According to DFT (PBEsol), SnPb<sub>4</sub>Se<sub>3</sub>Te<sub>2</sub> [R3m] has a volume of 29.9 Å3/atom.
According to DFT (PBEsol), SnSr<sub>3</sub>S [Pm-3m] has a volume of 34.9 Å3/atom.
According to EAM (force field), face-centered cubic Pt (ε_[001] = -1.2%, uniaxial) has a volume of 15.1 Å3/atom. Experimentally, unstrained Pt (Fm-3m) has a volume of 15.08 Å³/atom (diffraction).
At the r2SCAN+rVV10 level, SiH<sub>3</sub>BrClF [Pnma] shows a volume of 17.7 Å3/atom.
At the MACE-MPA-0 (machine-learned potential) level, InCuPd<sub>2</sub> [P4/mmm] shows a volume of 15.8 Å3/atom.
According to DFT (PBEsol), Y3Ni2Ag3 [P-62m] (+2% biaxial strain in the (0001) plane) has a volume of 19.9 Å3/atom.
According to rev-vdW-DF2, Sn3O4 [P21/c] has a volume of 16.8 Å3/atom.
According to DFT (PBEsol), LiMgPtPb [F-43m] has a volume of 17.7 Å3/atom.